First-principles data

[rVV10] Rb2CuVS4 (Fddd): ΔEf = -1.09 eV atom⁻¹
[B3LYP] tetragonal Mn2Sb (P4/nmm): V/N = 20.9 Å³ per atom [experiment: volume = 18.17 Å³/atom (diffraction)]
[BEEF-vdW] Ru2VSi (Fm-3m): ΔEf = -0.56 eV atom⁻¹
[MS2] tetragonal Mo2N: K0 = 325 GPa [experiment: Mo2N (phase not stated): bulk modulus = 301 GPa]
[HSEsol] Zr2Co (I4/mcm): lattice constant a = 6.281 angstrom, cell parameter along the c axis = 5.669 angstrom [experiment: a = 6.364, c = 5.518 Å (diffraction)]
[PBE0] GaBr3 (P2_1/c): V/N = 42.7 Å³ per atom [experiment: volume = 32.76 Å³/atom (diffraction)]
[optB88-vdW] CaC2-type SrC2: V/N = 18.9 Å³ per atom [experiment: volume = 19.09 Å³/atom (diffraction)]
[revPBE] Ni3Si (Pm-3m): ΔEf = -0.44 eV atom⁻¹ [experiment: formation enthalpy = -149 kJ/mol (298 K)]
[LC-ωPBE] CsCdInTe3 (C2/c), structure relaxed with r2SCAN+rVV10: calculated smallest direct gap = 6.52 eV [experiment: band gap = 1.78 eV (monoclinic)]
[revPBE+D3] NaYbS2 (R-3m): V/N = 21.0 Å³ per atom [experiment: volume = 22.07 Å³/atom (diffraction)]
[r²SCAN+D3] Re3B (Cmcm): ΔEf = -0.24 eV atom⁻¹
[PBE+D3] KSi2P3 (C2/c): lattice constant a = 10.076 angstrom, b-axis length = 10.075 angstrom, cell parameter along the c axis = 20.944 angstrom, crystallographic angle β = 96.91 deg
[optB88-vdW] monoclinic TlGaSe2 (C2/c): lattice constant a = 10.902 angstrom, b-axis length = 10.904 angstrom, cell parameter along the c axis = 15.822 angstrom, crystallographic angle β = 102.13 deg [experiment: a = 10.772, b = 10.771, c = 15.636 Å (monoclinic layered, literature crystal structure, on the paper's own axes)]
[PBE+D3] ZrI3 (Pmmn): V/N = 36.6 Å³ per atom [experiment: ZrI3 (P63/mcm): volume = 37.78 Å³/atom (diffraction)]
[r²SCANh] cubic Dy2O3 (remark: 4f levels left out): calculated smallest direct gap = 5.33 eV [experiment: band gap = 4.8 eV]
[PBE] corundum-type Mg4Ta2O9: V/N = 11.1 Å³ per atom [experiment: volume = 10.82 Å³/atom (diffraction)]
[PBE0] RbFeMo2O8 (P-3m1): calculated smallest direct gap = 4.70 eV
[LC-ωPBE] alpha-Li2O, structure from r2SCAN relaxation: calculated bandgap = 11.95 eV [experiment: band gap = 8.0 eV]
[HSEsol] MnV2O4 (Fd-3m): calculated smallest direct gap = 2.48 eV
[r²SCAN] normal spinel MgAl2O4 (remark: without LO-TO splitting): highest Γ-point phonon frequency = 769 1/cm [experiment: highest zone-centre phonon = 768 cm⁻¹ (cubic spinel, single crystal, confocal Raman)]
[PBEsol] scheelite ZrGeO4: calculated smallest direct gap = 4.02 eV
[revPBE+D3] alpha-ZrSi: lattice constant a = 6.887 angstrom, b-axis length = 3.737 angstrom, cell parameter along the c axis = 5.242 angstrom [experiment: a = 6.993, b = 3.784, c = 5.3 Å (powder, Debye-Scherrer XRD, on the paper's own axes)]
[r²SCAN] rock-salt NaCl (Fm-3m), on the r2SCAN+rVV10 structure: high-frequency dielectric constant ε∞ = 2.43 [experiment: electronic permittivity = 2.25 (table mostly at 300 K)]
[revPBE+D3] BaCuB2O5 (C2): lattice constant a = 6.491 angstrom, b-axis length = 9.230 angstrom, cell parameter along the c axis = 4.022 angstrom, crystallographic angle β = 96.79 deg [experiment: a = 6.485, b = 9.165, c = 3.971 Å (on the paper's own axes)]
[BEEF-vdW] CaC2-type GdC2: lattice constant a = 3.767 angstrom, cell parameter along the c axis = 6.310 angstrom [experiment: a = 3.722, c = 6.295 Å]
[HSEsol] 2H-MoSe2 (P63/mmc): lattice constant a = 3.252 angstrom, cell parameter along the c axis = 13.296 angstrom [experiment: a = 3.288 Å (2H)]
[r²SCAN] LuNiC2 (Amm2): ΔEf = -0.40 eV atom⁻¹
[revTPSS] KZn4(BO3)3 (P2/c): lattice constant a = 7.005 angstrom, b-axis length = 5.029 angstrom, cell parameter along the c axis = 12.652 angstrom, crystallographic angle β = 93.77 deg
[r²SCAN] CsCl-type TiFe: lattice constant a = 2.941 angstrom [experiment: a = 2.976 Å (superlattice lines not definitely detectable, X-ray diffraction)]
[r²SCAN] corundum-type Ti2O3 (R-3c): V/N = 10.3 Å³ per atom [experiment: volume = 10.44 Å³/atom (diffraction)]
[RPBE] 3R-CuInO2: V/N = 14.7 Å³ per atom [experiment: volume = 13.60 Å³/atom (diffraction)]
[PBEsol with ACBN0's U's] NaCl-type AgF, at the HSE06 geometry: calculated bandgap = 1.52 eV [experiment: band gap = 2.8 eV (4.8 K)]